Simulation summary

Calculations on CuAl<sub>5</sub> (Amm2, No. 38) with MACE-MPA-0 (machine-learned potential) yield a formation enthalpy of 0.0 eV atom⁻¹. With PBE, we obtain for La<sub>5</sub>Co<sub>3</sub>Ga<sub>2</sub> (I2<sub>1</sub>3, No. 199) a lattice parameter a of 9.764 Å. Calculations on GaN (P6<sub>3</sub>/mmc, No. 194) with revTPSS yield a calculated electronic band gap of 1.4 eV. As measured, GaN (wurtzite, P63mc) has a band gap of 3.4 eV (optical). With PET-MAD-S 1.6 (machine-learned potential), we obtain for Nb<sub>3</sub>Al<sub>3</sub>C<sub>5</sub> (P6<sub>3</sub>/mmc, No. 194) a lowest zone-center optical phonon frequency (negative if imaginary) of 47.55 cm⁻¹. With rev-vdW-DF2, we obtain for SnGe<sub>3</sub>SSe<sub>3</sub> (Pm, No. 6) (under uniaxial strain of +1.5% in the [001] direction) a lattice parameter a of 4.399 Å, a cell parameter along the b axis of 3.906 Å, a c of 11.17 Å, a theoretical density of 5.238 g/cc, an avg. NN distance r<sub>NN</sub> of 2.565 Å and a smallest first-neighbour distance of selenium of 2.578 Å. Calculations on a two-dimensional (2D) nanosheet of NaGaSSe (lattice parameters set to InGaSSe values) with PBEsol (remark: doubtful) yield a work function of 7.4 eV. With PBEsol, we obtain for ThAu<sub>2</sub> (P6/mmm, No. 191) a density of states within about 0.2 eV of the Fermi energy of 0.606 states/eV per atom and a mean Fermi speed of 4.846 10⁵ m/s. Calculations on Cu<sub>2</sub>AsCl (P-6m2, No. 187) (P = 4 GPa) with LDA yield an atomic volume of 17 Å³ per atom.